Task: estimate the VASP (r²SCAN) with the Fermi model result for a layer of germanium 60 nm thick containing 2×10¹⁹ cm⁻³ arsenic on a substrate doped with gallium to 1×10¹⁸ cm⁻³, following heat treatment at 580 °C for 0.3 seconds.
Answer: active dopant concentration at zero depth 0.812 10¹⁹ cm⁻³

Task: estimate the DFT code (LDA, charged gate) result for Br|Si3|H at −1.5% strain with 20×10¹² holes per cm².
Answer: Stark-induced change in the band gap 30 meV

Task: estimate the DFT-PBEsol result for ⅔ H + ⅓ SH on Ge(111) at −1.5% strain.
Answer: grafting reaction energy -0.116 eV per site

Q: What does our DFT code (PBEsol) give for Ru: the Ru(0001) surface with 1 Cl, 1 O and 2 H added, structure 66ed1b?
A: The E − E_start is -0.35 eV.

Experiment gives Y (P63/mmc) a band gap of 0 eV (α, a metal, no gap).
Task: estimate the DFT-PBE result for hcp yttrium.
Answer: calculated energy gap 0.00 eV

Q: What does HSE (33% exact exchange) defect energies in mass action give for GaAs:Zn ([Zn] = 10^19.3 cm⁻³, growth temperature 1000 °C, anion share 0.5)?
A: The log₁₀ of the valence-band hole concentration in cm⁻³ is 19.30 and the log₁₀(compensating charge density/cm⁻³) is 14.93.

Q: What does HSE06+D3 give for BiCl₃ (bismuth chloride) [No. 36]?
A: The calculated energy gap is 3.90 eV.

Task: estimate the RPBE result for Pt-covered Rh(111) strained by −2% at a temperature of 250 °C and a pressure of 10000 Pa (remark: counted from water less hydrogen).
Answer: ΔE(O*) 2.13 eV

Q: What does r²SCAN+rVV10 give for BaCu [No. 166]?
A: The ΔH_f is -0.02 eV atom⁻¹.

Task: estimate the DFT-r2SCAN result for ZnBeS₂ [No. 122].
Answer: bulk modulus K 88 GPa

Task: estimate the r²SCAN+D4 result for ThZrIr₂Sb₂ [No. 160].
Answer: atomic volume 23.2 A^3/atom

Task: estimate the DFT-r2SCAN result for the (110) G-phase MnAl₁₂ surface.
Answer: surface energy per unit area 1.25 J/m^2

Task: estimate the HSE06+D3 result for KAs4O6F [C2/m].
Answer: atomic volume 16.1 A^3/atom

Task: estimate the DFT-r2SCAN result for the (101̄0) Ir₆Sn₅B₂ surface [No. 189].
Answer: electron work function 4.65 eV

Task: estimate the DFT-r2SCAN result for GdScCBr [No. 160].
Answer: atomic volume 19.3 A^3/atom

Task: estimate the B3LYP-D3(BJ) saddle energies with OrbMol vibrations in Eyring rates result for HF + CF₃COOH (T = 230 °C, p = 10000 Pa) (remark: the pressure is the additive's, beside 1,000 Pa of HF).
Answer: nitride etch rate via the additive pathway normalized to the total nitride etch rate 0.99, log₁₀[ER_nitride/(nm/min)] -1.11 and decimal logarithm of the selectivity in favour of nitride 5.01

Task: estimate the DFT-r2SCAN result for ordered NaBr₀.₂Cl₀.₈ [No. 139].
Answer: ΔH_f -2.03 eV atom⁻¹

Task: estimate the DFT code (LDA) result for the BO₂-terminated Pt/BaZrO₃ interface at −2% strain with an interlayer of Ru and with Ca and Ti in the interfacial region of the oxide.
Answer: W_sep 4.22 J/m^2

Task: estimate the r²SCAN solubility by mass action in a pair-diffusion simulation result for 29 nm Si layer doped with 5×10²⁰ cm⁻³ P on a substrate doped with 3×10¹⁷ cm⁻³ Ga after annealing at 1250 °C for 0.0043 s.
Answer: active dopant concentration at zero depth 32.3 10¹⁹ cm⁻³

Q: What does DFT-r2SCAN give for the (100) Lu₅Ir₂ surface [No. 15]?
A: The surface energy per unit area is 1.25 J/m^2.

Experimentally, NiB (Cmcm) has a volume of 8.02 Å³/atom (diffraction).
Q: What does DFT-PBE give for CrB-type nickel monoboride?
A: The atomic volume is 8.1 A^3/atom.

Q: What does DFT-r2SCAN give for the (101̄0) RaPt surface [No. 194]?
A: The electron work function is 1.87 eV.

In experiments on SmAlO3 (Pnma), the volume is 10.46 Å³/atom (diffraction).
Q: What does DFT-r2SCAN give for SmAlO₃ (samarium aluminate) [No. 167]?
A: The atomic volume is 10.4 A^3/atom.

Task: estimate the DFT-r2SCAN result for NaYO₂ (sodium yttrium oxide) [No. 166].
Answer: ΔH_f -3.04 eV atom⁻¹

Task: estimate the the learned potential PET-MAD, at its own relaxed structure and not DFT's result for KLi3O2 [P31m].
Answer: volume after relaxation with a machine learning potential 11.51 A^3/atom, MLIP formation energy (MLIP-relaxed structures) -1.750 eV atom⁻¹ and ML-potential decomposition energy (negative if stable, all structures relaxed with the same potential) 43 meV/atom

Q: What does a learned potential, harmonic, on a structure that the potential relaxed and DFT didn't give for Ba3CaNd8Pd4O20 [I4] (element: Ca)?
A: The wavenumber of the lowest-lying q = 0 optical phonon computed with an ML potential (negative for an unstable mode) is 75 cm^-1, the MLIP highest zone-center phonon frequency without the non-analytical correction is 704 cm^-1, the phonon ω_min over cell-doubling q (ML potential, < 0 if imaginary) is 53 cm^-1, the most negative phonon frequency (MLIP, 0 if no imaginary modes) is 0 cm^-1, the phonon ω_max (MLIP) is 706 cm^-1 and the average vibrational frequency calculated with a machine-learned force field is 276 cm^-1.

Q: What does DFT-r2SCAN give for NaBaPtSb [No. 216]?
A: The magnetic moment per atom is 0.00 μB/atom.

Q: What does r²SCAN+rVV10 give for the (100) surface of RhPdAs [Pnma]?
A: The electron work function is 4.78 eV.

Task: estimate the r²SCAN+rVV10 result for BiNiSe [No. 198].
Answer: ΔH_f -0.28 eV atom⁻¹

Q: What does DFT-r2SCAN give for Zn₄P₆ON₁₂ [No. 217]?
A: The theoretical density is 4.06 g/cm3, the energy relative to competing phases is -15 meV/atom and the cohesive energy is 4.45 eV atom⁻¹.

Task: estimate the DFT-r2SCAN result for Nd₂NiGe₃ [No. 25].
Answer: theoretical density 7.39 g/cm3, energy relative to competing phases 42 meV/atom and Fermi-level density of states 0.49 per eV per atom

Task: estimate the DFT-r2SCAN result for Au₆In₃Pb [No. 164].
Answer: magnetic moment per atom 0.00 μB/atom